First-principles data

| formula | symmetry | functional | result | measured |
|---|---|---|---|---|
| KPO3 | Cmc2_1 | r2SCAN+rVV10 | formation energy from the elements -2.47 eV per atom | KPO3 (monoclinic, P21/c): formation enthalpy = -1246 kJ/mol |
| ScRbBr3 | P6_3/mmc | r2SCAN+rVV10 | formation energy from the elements -1.88 eV per atom | - |
| GaMgLiH6 | C2 | HSE06 | computed E_g 4.43 eV | - |
| HfOsSi | Ama2 | r2SCAN | cell volume per atom 15.6 Å^3/atom | - |
| MnMgSiO4 | Pc | PBE | cell volume per atom 13.4 Å^3/atom | - |
| Mn3O4 | C2/c | r2SCAN+U | cell volume per atom 11.7 Å^3/atom | Mn3O4 (I41/amd): volume = 11.16 Å³/atom (diffraction) |
| β-TaON | P21/c | r2SCAN | modulus of elasticity in shear 142 GPa; E 366 GPa | - |
| Cr2S3 | P6_322 | r2SCAN | net spin moment 0.00 μB/atom | - |
| Fe3N | P6_322 | PBE | net spin moment 1.53 μB/atom | saturation moment per atom = 1.5 μB (ε) |
| FeCs2F6 | I4/mmm | HSE06 | computed E_g 2.25 eV | - |
| CrCl3 | P6_3/mcm | HSE06 | computed E_g 4.00 eV | CrCl3 (monoclinic layered, C2/m): optical gap = 3.1 eV (optical transmission) |
| BaAu2 | P6/mmm | r2SCAN | modulus of elasticity in shear 18 GPa; E 49 GPa | - |
| double perovskite CrFeLa2O6 | P2_1/c | r2SCAN | formation energy from the elements -2.98 eV per atom | - |
| Na2Cu8Se5 | I4/mmm | HSE06 | cell volume per atom 17.6 Å^3/atom | - |
| BaLiCl3 | Cmcm | r2SCAN+rVV10 | computed E_g 5.09 eV | - |
| Os3Ir2Cu3 | P-6m2 | r2SCAN | modulus of elasticity in shear 144 GPa; E 370 GPa | - |
| Sc2Cu | I4/mcm | PBE | cell volume per atom 20.3 Å^3/atom | - |
| MoNb2Ti | Immm | r2SCAN | theoretical density 8.02 g/cc; E_compound − E_competing phases 16 meV/atom; cohesion energy 5.85 eV per atom; total DOS at the Fermi energy 1.09 per eV per atom | - |
| Sn5Ni6Nb4 | I-4 | PBE | computed E_g 0.28 eV | - |
| CoLi2O3 | P2_1/m | r2SCAN+U | net spin moment 0.00 μB/atom | - |
| Ti4Sb3 | I-43d | PBE | theoretical density 6.67 g/cc; E_compound − E_competing phases 22 meV/atom; cohesion energy 4.64 eV per atom; total DOS at the Fermi energy 0.97 per eV per atom | - |
| Sn2Rb2O3 | R-3m | derived from G0W0 from HSE06 | G0W0 correction to the HSE06 band gap 1.00 eV | - |
| NbTa2Si | I-4 | PBE | cell volume per atom 17.1 Å^3/atom | - |
| half-Heusler BiPdY | F-43m | r2SCAN+rVV10 | theoretical density 9.11 g/cc; E_compound − E_competing phases -137 meV/atom; cohesion energy 4.83 eV per atom | - |